Computed values

hafnium vanadium nitride (HfVN2) in P-6m2 by DFT-PBE -> density of states N(E) averaged over approximately E_F ± 0.2 eV 0.612 states/eV per atom, mean Fermi velocity ⟨v_F⟩ 3.858 10⁵ m/s
Sr2Ag5Zn5 intermetallic in P6mm by PET-OMat-S (machine-learned potential) -> frequency of the lowest Γ-point optical mode (negative values denote imaginary frequencies) 56.40 cm⁻¹
Sc3Zn2CdGa3O12 in Cm by DFT-PBEsol -> calculated E_g 2.17 eV
strontium lanthanum niobium oxide (Sr2LaNbO6) in Amm2 by DFT (LDA) -> ρ 4.996 g cm⁻³, mean nearest-neighbour distance 2.071 Å, unit cell dimension a 8.052 Å, unit-cell parameter b 6.226 Å, unit-cell parameter c 6.669 Å, mean distance between the lanthanum site and the 6 closest atoms 2.329 Å
calcium titanium manganese oxide (Ca2TiMnO6) in P4/mmm by DFT-PBE (remark: not the ground state) -> largest on-site spin moment 2.617 Bohr magnetons
WMo in Pmmm, -1.5% biaxial strain in the (100) plane by DFT-PBEsol -> volume per atom 15.2 Å3/atom
hafnium zirconium selenide (HfZr2Se6) in P-3m1 by DFT (LDA) -> volume per atom 22.1 Å3/atom
Ge5Si9 in C2, -0.8% biaxial strain in the (001) plane by Tersoff (force field) -> strain energy per atom 1.486 meV/atom, direction-averaged in-plane stress σ_ip (positive for tension) -1.431 GPa
gallium(II) sulfide (GaS) in P-6m2, -1.5% biaxial strain in the (0001) plane by PBE+D3(BJ) -> strain energy per atom 4.543 meV/atom, direction-averaged in-plane stress σ_ip (positive for tension) -2.157 GPa
hafnium tantalum tungsten carbide (HfTa4W2C7) in R3m, -0.75% biaxial strain in the (0001) plane by DFT-r2SCAN -> unit cell dimension a 3.130 Å, unit-cell parameter c 54.37 Å, ρ 14.62 g cm⁻³, mean nearest-neighbour distance 2.212 Å, shortest Hf–X distance (X in the first shell) 2.271 Å, longest Hf–neighbour distance in the first coordination sphere 2.272 Å
β-germanium nitride by DFT-PBEsol -> volume per atom 12.4 Å3/atom
theta-dinickel silicide by DFT-PBEsol -> volume per atom 10.6 Å3/atom [lab value: volume 10.22 Å³/atom (diffraction)]
yttrium scandium nitride (YScN2) in R-3m by PET-OMat-S (machine-learned potential) -> volume per atom 13.1 Å3/atom
3C-germanium carbide, +2.4% uniaxial strain along [111] by DFT-PBE (remark: without LO-TO splitting) -> ω_max(Γ) 642 cm⁻¹
Ti4CN3 in Cmmm, +2% biaxial strain in the (001) plane by DFT-PBEsol -> volume per atom 9.7 Å3/atom
Zn2STe in P3m1 by DFT (LDA) -> calculated E_g 0.20 eV [lab value: ZnS0.5Te0.5 (alloy): band gap 2.36 eV]